Al5Sb4Bi (I-4m2, no. 119) by PET-OMAD-S (machine-learned potential) (remark: without LO-TO splitting) -> highest zone-center phonon frequency 337 cm⁻¹
Co2InSb (P21, no. 4), ε_[001] = -1.5%, uniaxial by DFT (r2SCAN) -> lattice constant a 4.989 Å, lattice constant b 4.974 Å, lattice constant c 4.942 Å, density 9.614 g/cm³, mean distance to the nearest neighbour 2.528 Å, shortest distance from Co to its first shell of neighbours 2.500 Å
Li3Ga (Fm-3m) by DFT-PBE -> lattice constant a 6.381 Å, density 2.315 g/cm³, mean distance to the nearest neighbour 2.763 Å, shortest distance from Ga to its first shell of neighbours 2.763 Å, longest distance from Ga to its first shell of neighbours 2.763 Å
Lu2YN3 (Immm, no. 71) by optB88-vdW (remark: doubtful: so small a gap may close between the k-points) -> calculated band gap 0.0 eV
Y2Si2O7 (P21/m), -2% uniaxial strain along [100] by DFT-PBE (remark: doubtful) -> hole mass (harmonic mean over directions) 4.190 m_e
α-cristobalite silicon(IV) oxide (P41212, no. 92), sheared by +2.25% between the [110] and [001] axes by DFT-PBEsol -> mean distance to the nearest neighbour 1.619 Å, shortest distance from Si to its first shell of neighbours 1.617 Å, longest distance from Si to its first shell of neighbours 1.624 Å
InGa2N2As (Cm, no. 8) by DFT (r2SCAN) -> volume 16 Å³ per atom
FeB-type YNi (Pnma, no. 62), (100) in-plane biaxial strain of +1.5% by DFT-PBEsol -> lattice constant a 6.907 Å, lattice constant b 4.128 Å, lattice constant c 5.479 Å, density 6.276 g/cm³, mean distance to the nearest neighbour 2.674 Å, shortest distance from Ni to its first shell of neighbours 2.517 Å [experimental value: YNi (Pnma): a = 7.156, b = 4.124, c = 5.515 Å (diffraction, on the paper's own axes)]
TlPbI3 (thallium lead triiodide) (Cmcm, no. 63), sheared by +1.5% between the [001] and [100] axes by HSEsol -> calculated band gap 2.8 eV [experimental value: unstrained TlPbI3 (Cmcm): band gap = 2.3 eV (indirect)]
ordered Si0.5Ge0.5 (I-4m2, no. 119) by DFT-PBEsol -> density 5.032 g/cm³, mean distance to the nearest neighbour 2.558 Å, lattice constant a 4.930 Å, lattice constant c 2.735 Å, mean distance from the Ge site to its 6 nearest neighbours 2.617 Å
ordered AlP0.75Sb0.25 (R3m, no. 160) by DFT-PBEsol -> density 2.990 g/cm³, mean distance to the nearest neighbour 2.398 Å, lattice constant a 3.979 Å, lattice constant c 39.21 Å, mean distance from the Al site to its 4 nearest neighbours 2.445 Å
Li5TaO5 (C2/m, no. 12) by LAK -> volume 10 Å³ per atom
ordered Ta0.5Nb0.5P (Imm2, no. 44) by DFT (LDA) -> bulk modulus 218 GPa
cubic Pt3Al by DFT (r2SCAN) -> volume 15 Å³ per atom
Zn4SSe3 (Pmm2) by rev-vdW-DF2 -> density of states within about 0.2 eV of the Fermi level 0.170 states/eV per atom
SiSn (R3m) by GFN1-xTB (tight binding) -> volume 27 Å³ per atom
Hf2MoCN2 (P3m1), -0.5% biaxial strain in the (0001) plane by DFT-PBEsol -> volume 11 Å³ per atom
orthorhombic platinum monosilicide (Pnma, no. 62), uniaxial strain ∥ [010]: +2%, transverse dimensions constant by DFT-PBE -> density of states within about 0.2 eV of the Fermi level 0.240 states/eV per atom, energy relative to the unstrained cell 4.809 meV/atom, uniaxial stress, positive in tension 4.902 GPa
Ni3Cu3In2 (R-3m) by DFT-PBE -> formation energy 0.0 eV per atom
Pd4Al3Ge (R3, no. 146) by SCAN -> density of states within about 0.2 eV of the Fermi level 0.199 states/eV per atom
AlCu (Pmmn, no. 59), (010) in-plane biaxial strain of +3.6% by EAM (force field) (remark: doubtful: it relaxed to a cell whose proportions differ from the given one's by over 8%; without LO-TO splitting) -> highest zone-center phonon frequency 273 cm⁻¹
AgFeGa4Se8 (C2, no. 5), sheared by +2.25% between the [010] and [100] axes by DFT-PBE -> density of states within about 0.4 eV of the Fermi level 0.360 states/eV per atom, spin polarisation near the Fermi level -4.86 %, largest spin moment on one atom 3.222 μB, energy relative to the unstrained cell 0.837 meV/atom, shear stress 0.485 GPa
Bi2ScAlO6 (P4/mmm, no. 123) by MACE-MPA-0 (machine-learned potential) (remark: without LO-TO splitting) -> highest zone-center phonon frequency 700 cm⁻¹
WAl (Cmme, no. 67) by EAM (force field) (remark: doubtful: it relaxed to a cell whose proportions differ from the given one's by over 8%) -> volume 17 Å³ per atom
Ti3Co3GeSi2 (P-6, no. 174) by MACE-MPA-0 (machine-learned potential) -> lowest optical phonon at the zone centre (negative if imaginary) 96.62 cm⁻¹
HfTiVN3 (P3m1, no. 156), pressure: 4 GPa by DFT (r2SCAN) -> change in volume -1.385 %
CuGaSe2 (CGSe) (P63/mmc, no. 194), (0001) in-plane biaxial strain of -3% by DFT-PBE (remark: doubtful) -> density of states within about 0.2 eV of the Fermi level 0.078 states/eV per atom
ordered Sc0.5Al0.5N (P3m1, no. 156), pressure: 5 GPa by DFT-PBEsol -> shear modulus (Hill average) 55.46 GPa, Young's modulus (Hill average) 150.3 GPa, elastic constant C11 290.5 GPa, elastic constant C12 152.8 GPa, elastic constant C13 157.3 GPa
ordered MoS1.75Se0.25 (Pm, no. 6), ε_[010] = +0.75%, uniaxial by PBE+D3(BJ) -> lattice constant a 5.468 Å, lattice constant b 3.187 Å, lattice constant c 12.16 Å, density 5.384 g/cm³, mean distance to the nearest neighbour 2.407 Å, shortest distance from Se to its first shell of neighbours 2.520 Å
TaWO4 (P-421m, no. 113), ε_[100] = +1.5%, uniaxial by DFT-PBEsol -> volume 11 Å³ per atom
Pt6CoNiSi8 (Cm), +3% biaxial strain in the (001) plane by DFT-PBEsol (remark: doubtful) -> energy relative to the unstrained cell 23.22 meV/atom
TaVO5 (Pm), at 6 GPa by DFT-PBE -> mean electron effective mass 1.24 electron masses